First-principles data

Formula; Symmetry; System; Functional; Remark; Result; lab value
TiCoBi; F-43m, cubic; -; PET-OMAD-S (machine-learned potential); -; "longitudinal sound speed in the polycrystalline material 4.535 km s⁻¹; transverse sound velocity v_t of the polycrystalline aggregate 2.351 km s⁻¹; Debye temperature derived from elastic moduli 301.6 K"; -
In3AlP3As; Pmm2; on the lattice of Ga3AlP3As; r2SCAN; -; calculated minimum direct band gap 1.672 eV; -
Heusler TiCo2Al; Fm-3m; +3.6% biaxial strain in the (001) plane; TASK; doubtful; net magnetic moment μ 0.25 Bohr magnetons per atom; unstrained TiCo2Al (Fm-3m): saturation moment per atom 0.1875 μB (5 K, SQUID magnetometry)
Ca2YSe3; C2/m, monoclinic; -; PBEsol; -; volume 24.2 Å³/atom; -
Ti3Zn2Ga; P4/mmm; -1.5% biaxial strain in the (001) plane; PET-OMat-S (machine-learned potential); -; "E_strained − E_unstrained 2.268 meV per atom; average in-plane normal stress (+ tensile, − compressive) -1.612 GPa"; -
A15 Nb3Ir; -; -; r2SCAN; -; "lattice constant a 5.150 angstrom; ρ_calc 11.45 g cm⁻³; average nearest-neighbor distance 2.651 angstrom; shortest bond length from Nb to its first coordination sphere 2.575 angstrom; largest Nb–ligand distance in the first coordination shell 3.154 angstrom"; a = 5.131 Å (A15, 298 K), density 11.52 g/cm³
IrCu8; I4/mmm, tetragonal; -; r2SCAN; -; "lattice constant a 7.627 angstrom; cell length c 3.656 angstrom; ρ_calc 10.94 g cm⁻³; average nearest-neighbor distance 2.516 angstrom"; -
ordered Rb1.5K0.5Se; P-4m2, tetragonal; -; PET-OMat-S (machine-learned potential); -; volume 43.3 Å³/atom; -
MoSi2-type Ti2Pd; -; -; optB86b-vdW; -; "D(E) averaged from about 0.2 eV below to about 0.2 eV above E_F 0.637 states/eV per atom; Fermi-surface average of v_F 4.144 10⁵ m/s"; -
Mg3GaN; Pm-3m, cubic; -; PBEsol; -; formation energy per atom -0.41 eV per atom; -
Pd3AgCu2; P-3m1, trigonal; -; WC; -; formation energy per atom -0.07 eV per atom; -
Na5CuO2Te; P4/mmm, tetragonal; -; r2SCAN; -; "orientation-averaged phonon thermal conductivity at 300 K 2.667 W/m-K; phonon thermal conductivity κ_ph in the plane normal to c at 300 K 2.953 W/m-K; lattice thermal conductivity in the c direction at 300 K 2.095 W/m-K; mean κ_lat of the monoisotopic crystal at T = 300 K 2.682 W/m-K"; -
ordered Sn0.125Ge0.25Si0.625; R3m, rhombohedral; -; r2SCAN; -; "lattice constant a 3.984 angstrom; cell length c 39.16 angstrom; ρ_calc 3.743 g cm⁻³; average nearest-neighbor distance 2.396 angstrom"; -
SnBi2Se2Te2; R3m, rhombohedral; -; vdW-DF2; -; volume 36.3 Å³/atom; -
YZnSn2; P4/nmm, tetragonal; (001)-plane biaxial strain: +1%; MACE-MPA-0 (machine-learned potential); -; volume 23.8 Å³/atom; -
TaHfMoRh; P4mm, tetragonal; lattice parameters set to TaNbMoRh values; WC; -; D(E) averaged from about 0.2 eV below to about 0.2 eV above E_F 0.520 states/eV per atom; -
Nb2Mn3Si; R-3m, rhombohedral; -; MACE-MPA-0 (machine-learned potential); -; "Hill shear modulus 73.61 GPa; Young's modulus (Voigt–Reuss–Hill average) 194.9 GPa; second-order elastic constant C11 301.3 GPa; second-order elastic constant C12 159.5 GPa; second-order elastic constant C13 111.2 GPa; second-order elastic constant C33 300.2 GPa"; -
infinite-layer SrCuO2; P4/mmm, tetragonal; -; PBEsol+DMFT; -; "maximum PM-phase persistent d-shell moment 0.149 μB; largest instantaneous d-shell magnetic moment 0.747 μB; m*/m_band 1.561"; -
CsInW2O8; P-3m1, trigonal; (10-10)-plane biaxial strain: -2%; GAM; -; "average ε_∞ 2.795; zero-frequency electronic refractive index (directional average) 1.672"; -
Sr2CaRuS6; I4/m, tetragonal; -; PBEsol; -; volume 21.6 Å³/atom; -
Hg2GeTe4; I-4, tetragonal; -; HSE06; -; frequency of the lowest Γ-point optical mode (negative values denote imaginary frequencies) 34.83 cm⁻¹; -
c-In2O3; -; ε_biax = +2.4% in the (001) plane, all other strains zero; r2SCAN; -; average in-plane normal stress (+ tensile, − compressive) 8.164 GPa; -
Hg2ZnCd3Se6; P1; -; PET-OMat-S (machine-learned potential); -; bulk modulus B_0 45 GPa; -
Ti4PdHg; P4/mmm; -; r2SCAN+rVV10; -; D(E) averaged from about 0.2 eV below to about 0.2 eV above E_F 0.704 states/eV per atom; -
SrIrGe3; Fmm2; -; r2SCAN; -; "lattice constant a 6.323 angstrom; cell parameter along the b axis 6.335 angstrom; cell length c 10.11 angstrom; ρ_calc 8.164 g cm⁻³; average nearest-neighbor distance 2.608 angstrom; Ir–neighbour distance averaged over the 5 closest atoms 2.459 angstrom"; -
V3TiC2Ge2; P3m1, trigonal; -; HSE06; doubtful; D(E) averaged from about 0.2 eV below to about 0.2 eV above E_F 0.342 states/eV per atom; -
ScPtIn; P-62m, hexagonal; -; vdW-DF-cx; -; calculated E_g 0.00 eV; -
Al3BSb3As; Amm2, orthorhombic; -; r2SCAN; -; "hole eff. mass (directional harmonic avg.) 0.173 m₀; largest normal-mode wavenumber at the simulation cell's Brillouin-zone center 524.1 cm⁻¹; energy of mixing ΔE_mix (reference states: Al3BSb4 and Al3BAs4, both in space group Amm2) -42.87 meV per atom"; -
AuBiOTe; Cmme; -; MS2; -; D(E) averaged from about 0.2 eV below to about 0.2 eV above E_F 0.021 states/eV per atom; -
Ta3FeRh2; P4/mmm, tetragonal; lattice parameters set to Hf3FeRh2 values; LAK; -; net magnetic moment μ 0.04 Bohr magnetons per atom; -
SiC; Pmm2, orthorhombic; -; r2SCAN; -; "ρ_calc 3.066 g cm⁻³; average nearest-neighbor distance 1.807 angstrom; lattice constant a 3.092 angstrom; cell parameter along the b axis 6.261 angstrom; cell length c 4.486 angstrom; avg. NN distance at the C site (4 neighbors) 1.856 angstrom"; SiC (2H wurtzite, P63mc): density 3.2 g/cm³ (single crystal, X-ray density, X-ray diffraction)
ordered Hf0.5Zr0.5MoN2; P2/m, monoclinic; -; PBEsol; -; "D(E) averaged from about 0.2 eV below to about 0.2 eV above E_F 0.302 states/eV per atom; Hill shear modulus 202.7 GPa; Young's modulus (Voigt–Reuss–Hill average) 499.2 GPa; polycrystalline Poisson's ratio ν (Hill average) 0.232; longitudinal sound speed in the polycrystalline material 7.627 km s⁻¹; transverse sound velocity v_t of the polycrystalline aggregate 4.509 km s⁻¹"; -